Crystal, Space group, Case, Method, Remark, Result, lab value
HfTi2VO8, No. 65, (010) plane strained biaxially by +0.8%, DFT (LDA), -, "highest spin moment of any atom 0.806 μ_B; E_strained − E_unstrained 2.483 meV per atom; average in-plane normal stress (+ tensile, − compressive) 5.067 GPa", -
CoIr2Si6, No. 71, -, PET-OMat-S (machine-learned potential), -, GH 42.21 GPa; polycrystalline Young's modulus (Hill) 116.5 GPa; VRH Poisson's ratio 0.380; longitudinal wave speed cL in a polycrystal 5.339 km s⁻¹; shear sound speed (polycrystalline) 2.347 km s⁻¹; θD^el 321.8 K, -
HfTiN2, No. 129, in the unit cell of HfScN2, PET-MAD-S 1.6 (machine-learned potential), without LO-TO splitting, highest optical phonon frequency at Γ 563 cm⁻¹, -
TaSi2, No. 191, -, MACE-MPA-0 (machine-learned potential), -, V/N 15 Å³/atom, TaSi2 (P6422): volume = 14.47 Å³/atom (diffraction)
InGaAs2, No. 8, "(001) plane strained biaxially by -3%, remaining dimensions unchanged", DFT-PBEsol, -, "average in-plane normal stress (+ tensile, − compressive) -5.002 GPa", -
RbPbI2Br, No. 123, at 2 gigapascals, PBE+D3, -, direction-averaged hole mass mh (harmonic mean) 0.068 m₀, -
β-SiC, -, "(001) plane strained biaxially by +3%, remaining dimensions unchanged", DFT-PBE, -, "E_strained − E_unstrained 26.98 meV per atom; average in-plane normal stress (+ tensile, − compressive) 13.61 GPa", -
rutile-type ZrO2, P42/mnm, -, GW (G0W0@LDA), -, calculated minimum vertical band gap 5.344 eV, "ZrO2 (monoclinic, P21/c): smallest direct gap = 5.3 eV (electron energy loss spectroscopy)"